DFT results

1. orthorhombic NbCoO4 [Cmmm], under 5 GPa pressure: WC volume 9.9 Å^3/atom; vs measured: NbCoO4 (C2/m) at ambient pressure: volume = 11.76 Å³/atom (diffraction)
2. rhombohedral CdCaF4 [R-3m]: PET-OMat-S (machine-learned potential) volume 13.9 Å^3/atom
3. cubic SnHf [P2_13]: PBEsol volume 21.9 Å^3/atom; vs measured: volume = 21.88 Å³/atom (diffraction)
4. rhombohedral Ga6InAs7 [R3m], under 2 GPa pressure: PBEsol volume 22.8 Å^3/atom
5. trigonal Fe8MoW3 [P3m1], biaxial ε∥ = -1%, (10-10) plane: PBE (remark: doubtful) volume 12.1 Å^3/atom
6. monoclinic SiGe7 [Cm], biaxial ε∥ = +2%, (010) plane: Tersoff (force field) volume 23.0 Å^3/atom
7. monoclinic TiZrO4 [P2_1/c]: rigid-ion Morse (force field) volume 11.6 Å^3/atom
8. orthorhombic GeSi2O6 [C222], biaxial ε∥ = -1%, (001) plane: rigid-ion Morse (force field) volume 14.8 Å^3/atom
9. monoclinic Ni2PdPtSi4 [Pm], biaxial ε∥ = -1.2%, (001) plane: r2SCAN volume 13.2 Å^3/atom
10. cubic SnSrO3 [Pm-3m]: PBEsol volume 13.4 Å^3/atom; vs measured: SnSrO3 (Pnma): volume = 13.13 Å³/atom (diffraction)
11. hexagonal MoHfN2 [P-6m2]: vdW-DF-cx volume 10.7 Å^3/atom
12. trigonal Al2GaAs3 [P3m1], +0.8% axial strain in the [1-100] direction: GFN1-xTB (tight binding) volume 22.5 Å^3/atom